First-principles data

Task: estimate the rev-vdW-DF2 result for the (100) surface of BaZn2AlSn [I4mm] (11.5 Å film).
Answer: calculated band gap 0.00 eV

Task: estimate the HSE06+D3 result for a freestanding sheet of CdHgAsBr [Pmma, no. 51] (1-layer).
Answer: calculated band gap 2.25 eV

Task: estimate the HISS result for the (110) surface of In2PSb [I-42d] (4.4 Å film).
Answer: calculated band gap 2.30 eV

Task: estimate the r2SCAN+D3(BJ) result for antiperovskite Ba3SnO.
Answer: calculated band gap 0.00 eV

Q: What does hybrid DFT (HSE06) give for Ba4Si3GeN8 [P-4]?
A: The calculated band gap is 3.35 eV.

Task: estimate the DFT (r2SCAN) result for Ca2Pd3 [Cmce, no. 64].
Answer: calculated band gap 0.00 eV

Task: estimate the HISS result for PtZnAg7 [Imm2].
Answer: calculated band gap 0.00 eV

Task: estimate the DFT-PBEsol result for the (001) surface of Ta3WMo8 [Immm] (14.3 Å film).
Answer: calculated band gap 0.00 eV

Task: estimate the DFT-PBEsol result for Cs2AuH5 [I4mm, no. 107].
Answer: calculated band gap 1.28 eV

Q: What does DFT-PBEsol give for V2Ru(0001) surface [P-3m1, no. 164] (13.3 Å thin film)?
A: The calculated band gap is 0.00 eV.

Q: What does PBEsol+DMFT give for ErNi2Ge2(1 0 0) surface [I4/mmm, no. 139] (4.0 Å thin film) (remark: 4f levels left out)?
A: The calculated band gap is 0.00 eV.

Q: What does MS0 give for CdGa4Sb4S [R3m, no. 160]?
A: The calculated band gap is 0.20 eV.

Q: What does N12 give for Zr5Ga3 [I4/mcm, no. 140]?
A: The calculated band gap is 0.00 eV.
Experiment gives Zr5Ga3 (phase not stated) a band gap of 0 eV (a metal, no gap).

Task: estimate the hybrid DFT (HSE06) result for TaNbSnTe6 [Cm, no. 8].
Answer: calculated band gap 0.00 eV

Q: What does hybrid DFT (HSE06) give for In4Bi(0 1 0) surface [C2/m, no. 12] (7.0 Å thin film)?
A: The calculated band gap is 0.00 eV.

Q: What does DFT (r2SCAN) give for Co2PdNi4(11-20) surface [R-3m, no. 166] (5.0 Å thin film)?
A: The calculated band gap is 0.00 eV.

Q: What does HSE03 give for a (100)-oriented film of LaRhPdSbAs (roughly 9 angstroms thick, using the ordered phase's crystallographic axes, outermost rhodium atoms replaced by nickel)?
A: The calculated band gap is 0.00 eV.

Q: What does hybrid DFT (HSE06) give for Ba2MgBi2 [Cmc21]?
A: The calculated band gap is 0.91 eV.

Q: What does DFT (LDA) give for cubic perovskite SrFeO3 [Pm-3m]?
A: The calculated band gap is 0.00 eV.
Experimentally, SrFeO3 (Pm-3m) has a band gap of 0.0 eV (film, ellipsometry).

Task: estimate the r2SCAN-L result for Ti3Ir2NiIn2Al(0 1 0) surface [Amm2, no. 38] (12.6 Å thin film).
Answer: calculated band gap 0.00 eV

Task: estimate the hybrid DFT (HSE06) result for InSbSe2(10-10) surface [R-3m, no. 166] (7.2 Å thin film).
Answer: calculated band gap 0.81 eV

Q: What does DFT (LDA) give for IrCuB(1 0 0) surface [Fdd2, no. 43] (8.6 Å thin film)?
A: The calculated band gap is 0.00 eV.

Q: What does DFT (r2SCAN) give for TlInTiF6 [Cm, no. 8]?
A: The calculated band gap is 2.64 eV.

Task: estimate the HISS result for the (110) surface of Ta2W2VC5 [I4/mmm] (6.5 Å film).
Answer: calculated band gap 0.00 eV